Within r²SCAN, ReRh2 [Cmcm] (at 5 GPa) (remark: without LO-TO splitting) is found to have a highest phonon wavenumber at q = 0 (without LO–TO splitting) of 267 cm^-1.
Within PET-OMAD-S (machine-learned potential), Mg1 S4 Se1 Zn4 [R3m, No. 160] is found to have a second-order elastic constant C44 of 22.15 GPa, a VRH Poisson's ratio of 0.320, a polycrystalline longitudinal sound velocity of 5.122 km s⁻¹, an aggregate shear-wave velocity V_S of 2.638 km s⁻¹ and a Debye temperature from elastic constants of 321.7 K.
Within PBEsol, ordered Sn₀.₄Si₀.₁Ge₀.₅ [R3m, No. 160] (pressurized to 1 GPa) is found to have a mean atomic volume of 27 A^3/atom.
Within r²SCAN, Mg4Zn3O7 [I4/mmm] (-4.5% biaxial strain in the (001) plane, other dimensions held) is found to have an E_strain of 60.54 meV atom⁻¹ and an average in-plane stress (tensile positive) of -25.63 GPa.
Al2 S1 Se2 [C2/m, No. 12] was studied in rev-vdW-DF2 (remark: doubtful: two programs disagree under rev-vdW-DF2), where its conduction-band effective mass equals 0.49 m_e.
Within BEEF-vdW, 1T-vanadium diselenide (remark: doubtful: it relaxed to a cell whose proportions differ from the given one's by over 8%) is found to have a density of states N(E) averaged over approximately E_F ± 0.2 eV of 0.496 states/eV per atom, a ⟨v_F⟩ of 2.783 10⁵ m/s, a degree of spin polarisation around E_F of 6.22 % and a maximum site-projected spin moment of 0.895 μ_B.
As measured, unstrained Ba3V2O8 (R-3m) has a volume of 15.79 Å³/atom (diffraction). Within TM, Ba3V2O8 [R-3m] (-1% biaxial strain in the (0001) plane) is found to have a mean atomic volume of 15 A^3/atom.
B1 Ga3 P4 [R3m, No. 160] was studied in optB88-vdW, where its conduction-band effective mass equals 0.22 m_e.